Calculated properties

crystal; space group; case; functional; remark; result; lab value
LiFeAs₂O₇; No. 5; -; DFT-r2SCAN; -; largest local magnetic moment (spin contribution) 4.170 μ_B; ordered moment 4.28 μB (for Fe, incommensurate spiral structure, neutron powder diffraction)
KYCoO₃; No. 44; -; DFT-r2SCAN; -; largest local magnetic moment (spin contribution) 0.886 μ_B; -
La₂FeAlO₆; No. 12; -; DFT-PBEsol; -; largest local magnetic moment (spin contribution) 3.957 μ_B; -
RhSbCo₂O₆; No. 146; -; DFT-r2SCAN; -; largest local magnetic moment (spin contribution) 2.650 μ_B; -
beta-Cu₂P₂O₇; No. 12; -; vdW-DF; -; largest local magnetic moment (spin contribution) 0.560 μ_B; -
MnPtO₃; No. 148; -; DFT-r2SCAN; -; largest local magnetic moment (spin contribution) 4.450 μ_B; -
Rb₂FeSi₂O₆; No. 20; -; DFT-r2SCAN; -; largest local magnetic moment (spin contribution) 3.580 μ_B; -
Li4MoO4; I4/m; -; DFT-PBE; doubtful: the k-mesh, or the interpolation on it, may be too coarse; largest local magnetic moment (spin contribution) 0.447 μ_B; -
CuAlCr₄S₈; No. 216; -; DFT-HSE06; -; largest local magnetic moment (spin contribution) 3.121 μ_B; ordered moment 2.2 μB (for Cr, 2 K, powder neutron diffraction)
Na₂Co₃TaO₈; No. 1; -; PBE+U; -; largest local magnetic moment (spin contribution) 3.040 μ_B; -
EuSnO2S; P4/mmm; -; DFT-PBEsol; -; largest local magnetic moment (spin contribution) 6.547 μ_B; -
CaCr₂O₄ spinel; -; spins ferromagnetic; DFT-PBEsol; -; largest local magnetic moment (spin contribution) 2.843 μ_B; CaCr2O4 (Pnma): ordered moment 2.88 μB (for Cr, 1.5 K, neutron powder diffraction)
CaCr₄O₇; No. 15; -; DFT-r2SCAN; -; largest local magnetic moment (spin contribution) 2.930 μ_B; -
Cr3Ga2C; P4132; -; DFT-PBE; -; largest local magnetic moment (spin contribution) 1.160 μ_B; -
BiCrO₃; No. 99; at 6 GPa; DFT-PBEsol; -; largest local magnetic moment (spin contribution) 2.650 μ_B; BiCrO3 (monoclinic distorted perovskite, C2/c) at ambient pressure: ordered moment 2.55 μB (powder, for Cr, neutron diffraction)
BaMnAsCl; Cm; +3.6% biaxial strain in the (001) plane, other dimensions held; rev-vdW-DF2; -; "largest local magnetic moment (spin contribution) 4.119 μ_B; energy relative to the unstrained structure 19.03 meV per atom; mean biaxial stress (tension positive) 2.824 GPa"; -